Relaxed structures from a DFT study of interstitial Au in GeO2 (P42/mnm)

They can include metastable forms and reference structures, such as a clean host or a free molecule. Learned potentials proposed many of the starting structures, and made any amorphous part.

A periodic cell (AuGe78O156, charge +1), relaxed in r2SCAN with forces of up to 0.14 eV/Å left:
235
Lattice="0 13.235 2.8701 -13.235 0 2.8701 8.8233 4.4117 11.4803" pbc="T T T"
O -0.873 0.848 1.449
Ge -2.205 2.211 1.448
O -0.865 5.274 1.45
O -5.249 0.859 1.455
O -11.906 1.349 2.9
O 1.34 1.348 2.881
O -7.459 1.356 2.863
O -3.057 1.353 2.883
O -10.179 3.069 2.878
O -5.744 3.083 2.887
O -1.338 3.065 2.881
Ge -8.819 4.412 2.869
Ge -4.393 4.422 2.879
Ge 0.008 4.409 2.878
O -7.469 5.748 2.871
O -3.057 5.761 2.875
O 1.351 5.756 2.869
O -5.753 7.465 2.878
O -1.345 7.474 2.871
Ge -4.398 8.788 2.882
Ge -0.001 8.816 2.875
O -3.075 10.145 2.892
O -1.342 11.839 2.886
Ge -0.019 13.22 2.893
O -9.689 0.872 4.3
Ge -11.043 2.207 4.322
Ge -6.617 2.201 4.306
Ge -2.2 2.206 4.314
Ge 2.208 2.206 4.309
O -7.967 3.548 4.302
O -12.379 3.561 4.311
O -3.545 3.552 4.312
O 0.864 3.553 4.312
O -9.684 5.267 4.3
O -5.264 5.267 4.311
O -0.849 5.272 4.305
Ge -11.026 6.621 4.306
Ge -6.613 6.604 4.312
Ge -2.193 6.613 4.299
Ge 2.212 6.612 4.298
O -7.958 7.95 4.314
O -3.542 7.948 4.316
O 0.865 7.959 4.306
O -9.68 9.668 4.302
O -5.253 9.657 4.311
O -0.858 9.665 4.315
Ge -6.576 10.99 4.314
Ge -2.201 11.017 4.32
O -3.536 12.375 4.312
O 0.857 12.375 4.312
O 3.083 3.049 5.738
O -10.175 3.065 5.742
O -5.758 3.054 5.738
O -1.338 3.072 5.748
Ge -8.828 4.411 5.735
Ge -4.415 4.399 5.74
Ge 0.007 4.422 5.733
O -3.061 5.743 5.72
O -7.482 5.757 5.738
O 1.365 5.757 5.739
O -10.167 7.473 5.739
O -5.754 7.469 5.744
O -1.337 7.464 5.74
O 3.082 7.484 5.723
Ge -8.822 8.822 5.737
Ge -4.4 8.812 5.743
Ge 0.014 8.819 5.74
O -11.894 10.17 5.742
O -7.477 10.172 5.736
O -3.061 10.17 5.749
O 1.359 10.17 5.734
O -10.185 11.903 5.719
O -5.743 11.884 5.74
O -1.342 11.884 5.748
Ge -4.395 13.234 5.748
Ge -0.003 13.234 5.75
Ge -8.837 13.26 5.734
O 0.893 3.508 7.136
Ge -2.213 6.59 7.134
O -5.298 9.705 7.146
Ge -6.627 2.199 7.166
Ge -2.191 2.217 7.179
O -7.967 3.547 7.165
O 5.278 3.539 7.172
O -3.552 3.555 7.189
O -9.678 5.265 7.173
O -5.303 5.25 7.16
O -0.825 5.254 7.195
O 3.594 5.271 7.16
Ge -6.627 6.619 7.171
Ge 2.256 6.627 7.153
O -7.962 7.974 7.172
O -3.555 7.995 7.179
O 0.883 7.962 7.173
O -9.681 9.693 7.163
O -0.833 9.695 7.173
O 3.559 9.699 7.164
Ge -11.028 11.035 7.167
Ge -2.197 11.029 7.18
Ge 2.212 11.041 7.16
Ge -6.637 11.059 7.164
O -7.979 12.392 7.159
O -3.543 12.379 7.184
O 0.858 12.371 7.178
O -5.263 14.097 7.175
O -0.856 14.092 7.186
O -3.162 5.856 8.533
O -1.324 7.528 8.535
O -5.799 3.056 8.602
O -1.338 3.068 8.647
Ge 0.146 4.35 8.563
Ge -8.81 4.404 8.603
Ge -4.463 4.403 8.597
Ge 4.421 4.399 8.608
O 1.493 5.721 8.563
O -7.473 5.765 8.607
O 5.753 5.771 8.609
O -5.765 7.486 8.607
O 3.098 7.509 8.597
Ge -8.821 8.842 8.598
Ge -4.485 8.889 8.573
Ge 0.059 8.858 8.596
Ge 4.422 8.856 8.605
O -7.485 10.191 8.596
O -3.072 10.171 8.609
O 1.375 10.177 8.61
O -10.171 11.899 8.597
O -5.769 11.905 8.6
O -1.342 11.883 8.618
O 3.068 11.891 8.601
Ge -8.832 13.246 8.599
Ge -4.408 13.244 8.61
Ge 0.004 13.235 8.613
Ge 4.402 13.23 8.596
O -7.478 14.577 8.604
O -3.055 14.587 8.623
O 1.365 14.564 8.608
Ge -2.278 7.006 9.938
O -3.712 3.416 10.034
O 0.945 3.45 10.043
O -5.309 5.261 10.049
O 3.585 5.269 10.044
O -0.333 5.398 9.962
Ge -6.639 6.643 10.047
Ge 2.269 6.642 10.023
O 0.868 7.949 10.041
O -7.96 7.99 10.038
O 5.276 7.994 10.044
O -3.662 8.071 10.044
O -5.315 9.719 10.044
O -0.866 9.657 10.036
O 3.566 9.701 10.046
Ge -2.215 11.038 10.045
Ge 2.227 11.036 10.045
Ge -6.639 11.06 10.033
O -7.977 12.382 10.032
O -3.567 12.369 10.041
O 0.867 12.359 10.038
O 5.261 12.37 10.036
O -9.685 14.094 10.036
O -5.272 14.096 10.045
O 3.566 14.071 10.044
Ge 2.243 15.404 10.039
Ge 6.58 6.633 10.067
O -0.839 14.097 10.054
Au -2.121 4.888 10.679
Ge 0.285 4.412 11.491
Ge 4.426 4.41 11.493
O 1.499 5.765 11.505
O 5.714 5.801 11.509
O -5.774 7.492 11.499
O -1.41 7.54 11.489
O 3.094 7.508 11.478
O 7.481 7.476 11.487
Ge 0.026 8.842 11.482
Ge 4.426 8.842 11.487
Ge -4.486 8.892 11.519
O -7.483 10.191 11.475
O -3.082 10.182 11.478
O 1.362 10.168 11.474
O 5.754 10.184 11.486
O -5.777 11.898 11.479
O -1.341 11.875 11.476
O 3.07 11.884 11.486
O 7.463 11.892 11.483
Ge -4.429 13.22 11.476
Ge 0.025 13.209 11.472
Ge 4.42 13.208 11.48
O -3.051 14.542 11.456
O 1.38 14.546 11.474
O 5.744 14.55 11.484
O -7.488 14.562 11.467
O 3.093 16.272 11.474
Ge -4.627 4.385 11.552
O -3.514 5.94 11.782
O -0.802 5.295 12.884
Ge 2.267 6.652 12.938
O 0.857 7.953 12.907
O 5.285 7.984 12.926
O -3.554 8.066 12.941
O -5.309 9.715 12.945
O -0.852 9.685 12.915
O 3.562 9.687 12.924
Ge -6.64 11.049 12.916
Ge -2.207 11.028 12.917
Ge 2.217 11.018 12.923
Ge 6.621 11.027 12.921
O -3.558 12.375 12.912
O 0.874 12.356 12.916
O 5.274 12.358 12.921
O -0.834 14.049 12.908
O -5.277 14.089 12.912
O 3.578 14.06 12.923
O 7.954 14.08 12.919
Ge -2.204 15.307 12.901
Ge -6.647 15.403 12.904
Ge 2.265 15.374 12.918
Ge 6.584 15.399 12.942
O 5.272 16.776 12.928
O -5.463 5.167 13.007
Ge -2.262 6.668 12.96
O -1.342 11.885 14.349
O -1.309 16.199 14.335
Ge -4.424 8.847 14.374
O -3.075 10.192 14.359
Ge -4.43 13.214 14.354
Ge 0.022 13.21 14.359
O -3.075 14.543 14.357
O 1.377 14.546 14.363
O -5.83 16.249 14.363
O 3.087 16.281 14.362
O -3.557 12.372 15.791
Ge -2.218 15.414 15.789
O -3.593 16.779 15.774
O 0.903 16.764 15.816

A periodic cell (AuGe78O156, charge +2, atomic moments summing to 0.9 μB), relaxed in r2SCAN with forces of up to 0.11 eV/Å left:
235
Lattice="0 13.235 2.8701 -13.235 0 2.8701 8.8233 4.4117 11.4803" pbc="T T T"
O -5.258 0.868 1.43
O -0.882 0.881 1.446
Ge -2.208 2.221 1.432
O -0.87 5.257 1.433
O -7.461 1.34 2.868
O 1.338 1.346 2.873
O -3.058 1.362 2.87
O -5.75 3.069 2.87
O -1.352 3.063 2.871
Ge -4.387 4.392 2.853
Ge -0.02 4.387 2.871
O 1.294 5.714 2.871
O -3.067 5.757 2.874
O -5.723 7.418 2.855
O -1.35 7.465 2.877
Ge -0.032 8.812 2.871
O -3.064 10.173 2.882
O -7.891 7.866 4.141
Ge -6.581 6.443 4.211
O -9.687 0.852 4.302
Ge -11.045 2.2 4.302
Ge -6.602 2.201 4.305
Ge -2.195 2.205 4.308
Ge 2.197 2.195 4.311
O -12.386 3.541 4.297
O -7.949 3.542 4.303
O -3.536 3.541 4.292
O 0.853 3.539 4.311
O -9.687 5.21 4.284
O -5.222 5.245 4.323
O -0.868 5.256 4.314
Ge -11.062 6.533 4.284
Ge 2.173 6.533 4.327
Ge -2.2 6.598 4.309
O -3.584 7.949 4.323
O 0.9 7.992 4.295
O -5.285 9.682 4.312
O -0.865 9.682 4.305
Ge -6.549 11.14 4.256
Ge -2.19 11.058 4.295
O -3.543 12.391 4.299
O 0.813 12.444 4.298
O -10.175 3.042 5.738
O 3.057 3.048 5.746
O -5.746 3.064 5.742
O -1.351 3.066 5.742
Ge -8.838 4.372 5.739
Ge -4.36 4.355 5.74
Ge -0.006 4.394 5.745
O -7.469 5.755 5.737
O -3.065 5.75 5.742
O -10.122 7.189 5.74
O 3.081 7.447 5.737
O -1.35 7.478 5.731
O -5.945 7.592 5.738
Ge -7.588 8.553 5.739
Ge 0 8.832 5.745
Ge -4.325 8.899 5.738
Au -9.869 9.2 5.741
O -11.924 10.241 5.741
O -3.042 10.21 5.739
O -7.381 10.294 5.74
O -10.171 11.863 5.74
O -5.723 11.942 5.741
O -1.341 11.903 5.74
Ge -8.816 13.253 5.739
Ge -4.379 13.268 5.741
O 1.331 5.748 5.761
O 1.253 10.259 5.78
Ge -0.023 13.265 5.761
Ge -6.606 2.198 7.181
O -7.949 3.547 7.174
O -3.537 3.542 7.184
O 0.858 3.544 7.177
O 5.264 3.529 7.189
O -9.687 5.213 7.192
O -5.225 5.248 7.154
O -0.857 5.269 7.172
O 3.551 5.257 7.177
Ge -2.195 6.61 7.171
Ge 2.216 6.618 7.183
O -3.588 7.951 7.152
O 0.869 7.976 7.168
O -5.288 9.683 7.163
O -0.882 9.672 7.179
O 3.549 9.698 7.247
Ge 2.191 11.046 7.209
Ge -6.548 11.14 7.227
Ge -2.186 11.051 7.188
O -7.97 12.376 7.183
O -3.541 12.389 7.181
O 0.841 12.394 7.186
O -5.255 14.101 7.184
O -0.871 14.105 7.186
Ge -6.584 6.445 7.265
O -7.894 7.87 7.337
Ge -11.12 11.173 7.258
O -9.772 9.838 7.573
O -5.756 3.074 8.61
O -1.347 3.076 8.598
O 3.064 3.059 8.611
Ge -8.837 4.363 8.626
Ge -4.388 4.395 8.621
Ge 0.009 4.414 8.605
Ge 4.409 4.407 8.612
O -3.071 5.764 8.6
O 1.354 5.759 8.607
O 5.755 5.761 8.617
O -5.731 7.426 8.62
O -1.36 7.483 8.597
O 3.07 7.478 8.616
Ge -4.413 8.816 8.614
Ge -0.005 8.821 8.607
O -7.435 10.171 8.608
O -3.077 10.173 8.598
O 1.333 10.175 8.621
O -1.345 11.888 8.621
O 3.06 11.902 8.625
Ge 0.002 13.236 8.609
Ge 4.42 13.238 8.619
Ge -8.822 13.258 8.627
Ge -4.381 13.258 8.623
O -7.464 14.58 8.609
O -3.059 14.597 8.612
O 1.346 14.576 8.614
O -7.471 5.694 8.666
Ge -8.826 8.826 8.716
Ge 4.406 8.834 8.653
O -5.728 11.918 8.654
O -10.236 11.994 8.666
O 0.855 3.545 10.045
O -3.557 3.566 10.041
O -5.275 5.274 10.034
O -0.842 5.297 10.026
O 3.562 5.281 10.04
Ge -2.206 6.619 10.037
Ge 2.208 6.619 10.042
Ge 6.606 6.634 10.044
O -3.548 7.967 10.042
O 0.853 7.958 10.038
O -5.273 9.673 10.042
O -0.869 9.671 10.04
Ge -2.21 11.02 10.045
Ge 2.204 11.03 10.046
O -7.967 12.371 10.047
O 0.861 12.372 10.036
O -0.859 14.093 10.028
Ge -2.19 15.434 10.047
Ge 2.206 15.43 10.048
Ge -6.611 6.617 10.075
O -7.955 7.966 10.086
O 5.27 7.968 10.059
O 3.548 9.687 10.066
Ge -6.617 11.024 10.069
O -3.539 12.383 10.052
O 5.282 12.377 10.05
O -9.664 14.119 10.061
O -5.258 14.1 10.051
O 3.562 14.093 10.052
Ge -0.001 13.226 11.442
Ge -4.44 4.436 11.46
Ge 0 4.434 11.461
Ge 4.436 4.442 11.47
Ge 8.769 4.473 11.476
O -3.072 5.76 11.469
O 1.359 5.75 11.478
O 5.765 5.771 11.48
O -5.756 7.483 11.487
O -1.351 7.467 11.475
O 3.066 7.478 11.478
O 7.473 7.477 11.477
Ge -4.407 8.827 11.479
Ge -0.005 8.813 11.47
Ge 4.41 8.826 11.484
O -7.472 10.169 11.497
O -3.069 10.173 11.481
O 1.347 10.16 11.471
O 5.759 10.172 11.482
O -5.747 11.881 11.486
O -1.338 11.874 11.472
O 3.075 11.885 11.473
Ge -4.408 13.231 11.485
Ge 4.423 13.234 11.482
O -7.467 14.581 11.482
O -3.07 14.587 11.469
O 1.351 14.569 11.472
O 5.765 14.578 11.485
O -0.86 14.098 12.843
O -5.294 5.294 12.901
O -0.864 5.262 12.914
Ge -2.218 6.615 12.903
Ge 2.216 6.618 12.91
O 0.849 7.933 12.899
O -3.557 7.961 12.912
O 5.28 7.963 12.907
O -5.271 9.679 12.913
O -0.863 9.661 12.909
O 3.564 9.671 12.916
Ge -6.608 11.032 12.924
Ge -2.196 11.026 12.907
Ge 2.223 11.014 12.881
Ge 6.619 11.019 12.913
O -3.532 12.388 12.923
O 0.874 12.365 12.877
O 5.285 12.375 12.919
O -5.285 14.078 12.91
O 3.555 14.082 12.919
O 7.961 14.088 12.919
Ge -6.611 15.435 12.917
Ge -2.212 15.448 12.884
Ge 2.205 15.432 12.897
Ge 6.61 15.441 12.911
O 5.281 16.795 12.914
Ge 0.001 13.229 14.245
O -3.079 5.761 14.344
O -1.354 7.447 14.344
Ge -4.426 8.813 14.345
Ge -0.016 8.771 14.331
O 1.359 10.096 14.29
O -3.081 10.158 14.33
Ge -4.41 13.24 14.347
Ge 4.415 13.226 14.343
O -3.157 14.668 14.312
O 3.094 16.328 14.309
O 7.481 16.31 14.339
O -1.406 16.397 14.295
O -5.739 11.88 14.361
O -1.327 11.851 14.354
O 1.388 14.579 14.355
O -5.755 16.299 14.35
O -0.952 14.239 15.384
Ge -2.296 15.582 15.703
O -3.508 12.403 15.799
O 0.853 16.787 15.777
O -3.595 16.856 15.788

A periodic cell (AuGe78O156, charge +4, atomic moments summing to 0.9 μB), relaxed in r2SCAN with forces of up to 0.11 eV/Å left:
235
Lattice="0 13.235 2.8701 -13.235 0 2.8701 8.8233 4.4117 11.4803" pbc="T T T"
O -5.262 0.873 1.429
Ge -2.266 2.281 1.44
O -0.905 5.311 1.449
O -0.903 0.887 1.456
O 1.381 1.375 2.792
O -3.07 1.371 2.866
O -7.354 1.458 2.868
O -5.718 3.112 2.869
O -1.355 3.086 2.863
Ge -4.399 4.445 2.875
Ge -0.042 4.466 2.896
O -7.446 5.776 2.867
O -3.076 5.768 2.873
O 1.337 5.773 2.875
O -5.746 7.468 2.868
O -1.376 7.46 2.874
Ge -4.424 8.791 2.865
Ge -0.056 8.765 2.871
O -3.105 10.124 2.872
O -1.47 11.778 2.872
O -9.612 0.88 4.217
O 0.824 12.389 4.183
Ge -2.213 2.225 4.309
Ge 2.198 2.212 4.316
Ge -6.537 2.286 4.338
O -7.943 3.571 4.305
O -3.546 3.565 4.309
O 0.851 3.554 4.288
O -12.424 3.666 4.306
O -9.675 5.268 4.31
O -5.253 5.269 4.323
O -0.872 5.279 4.329
Ge -11.029 6.618 4.305
Ge -6.571 6.601 4.315
Ge -2.222 6.606 4.319
Ge 2.211 6.604 4.313
O -7.917 7.924 4.291
O -3.548 7.947 4.31
O 0.859 7.965 4.309
O -9.634 9.569 4.304
O -5.246 9.647 4.325
O -0.878 9.663 4.306
Ge -2.279 10.949 4.339
Ge -6.558 10.954 4.301
O -3.562 12.363 4.311
Ge -11.061 2.487 4.358
O -7.488 1.362 5.705
O -1.343 3.066 5.742
O 3.068 3.061 5.735
Ge 0.005 4.402 5.75
O 1.345 5.749 5.742
O -10.154 7.455 5.742
O -1.359 7.459 5.75
O 3.068 7.463 5.748
Ge -8.741 8.717 5.742
O -11.907 10.11 5.74
O -7.467 10.145 5.744
O -10.033 11.595 5.739
O -5.785 11.899 5.741
O -1.324 11.88 5.701
Au -11.029 13.234 5.74
Ge -4.399 13.248 5.741
Ge -8.364 13.279 5.747
O -10.135 3.099 5.771
O -5.735 3.082 5.776
Ge -4.378 4.417 5.758
Ge -8.774 4.453 5.754
O -7.443 5.762 5.75
O -3.059 5.754 5.759
O -5.736 7.458 5.758
Ge -4.391 8.768 5.757
Ge -0.039 8.777 5.75
O -3.074 10.149 5.777
O 1.302 10.153 5.761
Ge -0.011 13.275 5.755
O 3.544 9.687 7.143
O 0.872 12.406 7.14
Ge -6.622 2.2 7.183
O -3.535 3.55 7.191
O 0.86 3.547 7.18
O -7.951 3.556 7.18
O 5.279 3.553 7.187
O -9.665 5.276 7.182
O -5.245 5.262 7.194
O -0.855 5.26 7.188
O 3.549 5.262 7.18
Ge -6.574 6.59 7.202
Ge -2.192 6.597 7.196
Ge 2.201 6.606 7.178
O -7.918 7.922 7.197
O -3.532 7.94 7.197
O 0.849 7.951 7.179
O -9.635 9.567 7.175
O -5.241 9.646 7.179
O -0.866 9.675 7.175
Ge -10.989 10.749 7.223
Ge -6.553 10.957 7.184
Ge -2.19 11.035 7.183
Ge 2.204 11.04 7.173
O -7.92 12.348 7.203
O -3.544 12.379 7.163
O -5.265 14.105 7.175
O -0.851 14.118 7.163
O -10.209 11.872 8.525
O -5.747 3.06 8.619
O -1.341 3.06 8.622
O 3.06 3.062 8.616
Ge -8.816 4.41 8.619
Ge -4.399 4.396 8.621
Ge 0.002 4.4 8.613
Ge 4.402 4.411 8.613
O -7.456 5.747 8.629
O -3.056 5.742 8.636
O 1.337 5.746 8.621
O 5.75 5.768 8.62
O -5.737 7.467 8.634
O -1.338 7.46 8.63
O 3.054 7.473 8.607
Ge -8.783 8.766 8.634
Ge -4.378 8.804 8.623
Ge 0 8.824 8.611
Ge 4.379 8.843 8.599
O -7.476 10.159 8.601
O -3.054 10.174 8.614
O 1.338 10.187 8.591
O -5.75 11.879 8.601
O -1.338 11.901 8.599
O 3.056 11.905 8.585
Ge -8.816 13.218 8.622
Ge -4.403 13.236 8.608
Ge -0.002 13.246 8.607
Ge 4.399 13.252 8.601
O -3.061 14.585 8.605
O 1.341 14.586 8.599
Ge -2.205 6.607 10.048
Ge 2.19 6.613 10.037
Ge 6.553 6.69 10.037
O 0.866 7.973 10.046
O 5.242 8.001 10.042
O -5.274 9.69 10.021
O -0.849 9.696 10.042
O 3.533 9.708 10.024
Ge -6.622 11.034 10.034
Ge -2.201 11.041 10.043
Ge 2.193 11.05 10.025
O -7.983 12.373 10.031
O -3.55 12.386 10.041
O 0.856 12.387 10.033
O 5.245 12.386 10.027
O -9.703 14.086 10.01
O -5.279 14.095 10.034
O -0.86 14.1 10.041
O 3.535 14.097 10.03
Ge -2.204 15.436 10.044
Ge 2.204 15.446 10.046
O 0.852 3.529 10.057
O -3.531 3.562 10.081
O -0.872 5.241 10.081
O -5.251 5.275 10.061
O 3.543 5.268 10.058
Ge -6.613 6.615 10.058
O -7.96 7.958 10.07
O -3.545 7.961 10.078
O 3.074 7.499 11.443
O 5.735 14.565 11.444
Ge -4.419 4.429 11.469
Ge 0.011 4.373 11.465
Ge 4.398 4.4 11.48
O 5.784 5.748 11.481
O 1.323 5.768 11.52
O -5.759 7.489 11.49
O -1.302 7.495 11.459
O 7.466 7.502 11.477
Ge -4.452 8.882 11.457
Ge 0.039 8.871 11.47
Ge 4.392 8.879 11.464
O -7.497 10.181 11.458
O -3.068 10.185 11.473
O 1.36 10.188 11.471
O 5.738 10.189 11.464
O -5.778 11.902 11.463
O -1.346 11.898 11.479
O 3.06 11.893 11.462
O 7.444 11.886 11.471
Ge -4.419 13.239 11.472
Ge -0.005 13.245 11.471
Ge 4.378 13.23 11.463
O -7.488 14.588 11.473
O -3.067 14.587 11.486
O 1.343 14.581 11.478
O -3.026 5.775 11.566
O -5.315 5.3 12.888
Ge 2.279 6.7 12.882
Ge -2.245 6.9 12.868
O 0.877 7.985 12.914
O 5.247 8 12.896
O -3.6 8.08 12.915
O -5.317 9.726 12.894
O -0.858 9.683 12.911
O 3.549 9.7 12.911
Ge -2.212 11.043 12.907
Ge 2.224 11.04 12.902
Ge 6.573 11.046 12.907
Ge -6.66 11.059 12.89
O -3.57 12.372 12.909
O 0.873 12.367 12.891
O 5.255 12.378 12.898
O -5.284 14.092 12.911
O -0.85 14.092 12.933
O 3.546 14.082 12.912
O 7.943 14.077 12.915
Ge -6.613 15.448 12.909
Ge -2.197 15.435 12.905
Ge 2.213 15.422 12.912
Ge 6.538 15.361 12.882
O 5.264 16.777 12.916
O -0.824 5.259 13.038
Ge -4.495 8.929 14.348
Ge 0.057 8.884 14.35
O -3.081 10.193 14.348
O -1.337 11.874 14.346
Ge -4.461 13.195 14.337
Ge 0.044 13.181 14.324
O -3.1 14.549 14.32
Ge 8.364 17.604 14.343
O -3.201 6.053 14.352
O -1.327 7.538 14.351
O 1.355 14.561 14.358
O -5.747 16.286 14.386
O -1.379 16.272 14.429
O 3.07 16.276 14.355
Ge -2.173 15.161 15.733
O -3.559 12.38 15.781
O 0.903 16.761 15.765
O -3.623 16.767 15.874

A periodic cell (AuGe78O156, charge +5), relaxed in r2SCAN with forces of up to 0.29 eV/Å left:
235
Lattice="0 13.235 2.8701 -13.235 0 2.8701 8.8233 4.4117 11.4803" pbc="T T T"
Ge -2.232 2.306 1.425
O -0.896 5.3 1.443
O -5.318 0.846 1.466
O -0.877 0.887 1.462
O 1.338 1.427 2.835
O -3.037 1.41 2.863
O -7.482 1.508 2.867
O -5.722 3.112 2.867
O -1.34 3.092 2.865
Ge -4.385 4.458 2.87
Ge -0.027 4.463 2.894
O -3.066 5.777 2.869
O 1.338 5.769 2.875
O -5.731 7.48 2.865
O -1.356 7.456 2.871
Ge -0.041 8.764 2.87
O -3.079 10.154 2.876
O -1.394 11.806 2.88
O 0.99 12.476 4.143
Ge -6.578 10.823 4.226
O -9.758 0.947 4.262
Ge 2.199 2.231 4.327
Ge -6.569 2.343 4.342
Ge -2.192 2.254 4.325
O -7.949 3.603 4.301
O -3.544 3.57 4.303
O 0.856 3.57 4.303
O -12.415 3.65 4.301
O -9.674 5.289 4.316
O -5.251 5.265 4.317
O -0.866 5.273 4.33
Ge -11.039 6.614 4.303
Ge -6.56 6.603 4.308
Ge -2.197 6.602 4.315
Ge 2.206 6.594 4.319
O -7.907 7.922 4.287
O -3.519 7.954 4.296
O 0.869 7.96 4.311
O -9.621 9.55 4.301
O -5.206 9.652 4.332
O -0.861 9.66 4.308
Ge -2.23 10.959 4.334
O -3.567 12.363 4.324
Ge -11.034 2.48 4.37
O -7.512 1.373 5.675
O 3.077 3.068 5.744
O -7.434 5.77 5.748
O -10.161 7.444 5.744
O -1.347 7.459 5.749
Ge -8.758 8.679 5.743
Ge -0.021 8.776 5.749
O -11.911 10.103 5.74
O -7.446 10.111 5.741
O 1.309 10.168 5.748
O -9.992 11.542 5.739
O -1.294 11.902 5.692
O -5.899 11.963 5.738
Ge -7.416 13.02 5.74
Au -10.838 13.261 5.74
Ge -4.289 13.324 5.736
O -10.131 3.122 5.786
O -5.729 3.078 5.774
O -1.341 3.072 5.756
Ge -4.368 4.426 5.755
Ge 0.013 4.406 5.761
Ge -8.776 4.473 5.761
O 1.347 5.749 5.752
O -3.054 5.764 5.753
O 3.066 7.447 5.752
O -5.721 7.465 5.751
Ge -4.346 8.743 5.751
O -3.055 10.162 5.767
Ge 0.008 13.323 5.781
O 3.54 9.672 7.148
O -3.561 12.377 7.142
O 0.882 12.418 7.139
O -5.327 14.077 7.132
Ge -6.629 2.202 7.181
O 0.866 3.548 7.19
O -7.942 3.566 7.179
O -3.53 3.554 7.185
O 5.301 3.562 7.194
O -9.658 5.284 7.192
O -5.239 5.261 7.188
O -0.848 5.256 7.196
O 3.561 5.261 7.19
Ge -6.561 6.589 7.199
Ge -2.174 6.593 7.192
Ge 2.205 6.599 7.189
O -7.907 7.919 7.199
O -3.513 7.944 7.199
O 0.865 7.958 7.181
O -9.624 9.55 7.179
O -5.208 9.65 7.159
O -0.848 9.679 7.169
Ge -10.966 10.749 7.208
Ge -2.164 11.031 7.175
Ge 2.214 11.042 7.168
O -7.956 12.292 7.234
O -0.866 14.124 7.181
Ge -6.577 10.824 7.255
O -10.183 11.862 8.529
O -5.734 3.056 8.613
O -1.34 3.053 8.625
O 3.07 3.065 8.616
Ge -8.805 4.413 8.627
Ge -4.392 4.397 8.615
Ge 0.004 4.392 8.627
Ge 4.414 4.41 8.621
O 1.339 5.745 8.631
O -7.451 5.754 8.627
O -3.056 5.752 8.625
O 5.762 5.76 8.631
O -5.733 7.481 8.628
O -1.328 7.468 8.621
O 3.061 7.463 8.618
Ge -8.805 8.728 8.646
Ge -4.362 8.806 8.629
Ge 0.014 8.829 8.608
Ge 4.38 8.841 8.605
O -7.487 10.108 8.647
O -3.054 10.188 8.6
O 1.346 10.198 8.589
O -5.758 11.85 8.584
O -1.342 11.913 8.59
O 3.068 11.908 8.581
Ge -8.855 13.245 8.597
Ge -4.419 13.232 8.598
Ge 0.004 13.252 8.612
Ge 4.41 13.257 8.591
O -3.083 14.594 8.589
O 1.343 14.596 8.606
O -5.263 5.276 10.042
Ge -2.203 6.621 10.034
Ge 2.187 6.612 10.043
Ge 6.557 6.682 10.04
O 0.874 7.982 10.048
O 5.251 8.001 10.046
O -5.274 9.695 10.022
O -0.844 9.712 10.027
O 3.538 9.707 10.027
Ge -2.205 11.048 10.035
Ge 2.204 11.06 10.023
O -7.98 12.393 10.007
O -3.56 12.392 10.028
O 0.858 12.394 10.031
O 5.26 12.4 10.025
O -9.708 14.099 10.01
O -5.298 14.082 10.018
O -0.866 14.1 10.039
O 3.547 14.104 10.027
Ge -2.209 15.432 10.047
Ge 2.21 15.448 10.046
O 0.852 3.542 10.082
O -3.518 3.577 10.085
O -0.879 5.25 10.078
O 3.538 5.255 10.075
Ge -6.61 6.619 10.057
O -7.965 7.941 10.082
O -3.536 7.977 10.069
Ge -6.627 11.046 10.054
Ge -4.403 4.48 11.449
O -1.298 7.522 11.436
O 3.087 7.494 11.446
Ge -0.027 4.404 11.489
Ge 4.393 4.392 11.489
Ge 8.472 4.397 11.486
O -3.07 5.824 11.522
O 1.315 5.775 11.542
O 5.776 5.754 11.499
O -5.751 7.48 11.491
O 7.486 7.495 11.467
Ge -4.448 8.877 11.459
Ge 0.037 8.896 11.458
Ge 4.404 8.885 11.463
O -7.499 10.188 11.465
O -3.072 10.189 11.465
O 1.373 10.195 11.464
O 5.745 10.195 11.468
O -5.774 11.908 11.467
O -1.354 11.906 11.468
O 3.074 11.902 11.461
Ge -4.417 13.245 11.47
Ge -0.008 13.246 11.468
Ge 4.396 13.246 11.458
O -7.482 14.598 11.473
O -3.077 14.597 11.486
O 1.345 14.585 11.477
O 5.759 14.592 11.454
Ge -2.211 6.89 12.849
O -5.287 5.288 12.898
Ge 2.248 6.757 12.877
O 0.87 8.016 12.913
O 5.255 8.001 12.898
O -3.589 8.064 12.912
O -5.312 9.721 12.893
O -0.858 9.707 12.897
O 3.552 9.697 12.91
Ge -2.221 11.047 12.895
Ge 2.233 11.049 12.897
Ge 6.594 11.046 12.905
Ge -6.654 11.061 12.897
O -3.564 12.384 12.907
O 0.864 12.353 12.879
O 5.282 12.392 12.891
O -5.276 14.098 12.912
O -0.86 14.08 12.931
O 3.566 14.093 12.911
O 7.952 14.078 12.918
Ge -2.193 15.437 12.914
Ge 2.212 15.434 12.894
Ge 6.577 15.388 12.892
Ge -6.592 15.459 12.915
O 5.28 16.787 12.933
O -0.93 5.35 12.957
O -1.342 7.583 14.348
Ge -4.471 8.925 14.341
Ge 0.033 8.912 14.345
O -3.078 10.192 14.342
O 1.383 10.196 14.343
O -5.775 11.885 14.339
O -1.345 11.864 14.342
Ge 0.021 13.143 14.311
Ge -4.452 13.203 14.339
Ge 4.435 13.206 14.329
O 1.352 14.505 14.311
O -3.1 14.571 14.338
O -3.145 6.008 14.35
O 3.069 16.246 14.368
O -5.689 16.3 14.406
O -1.355 16.261 14.428
Ge -2.143 15.16 15.749
O 0.874 16.698 15.724
O -3.55 12.379 15.777
O -3.417 16.878 15.952
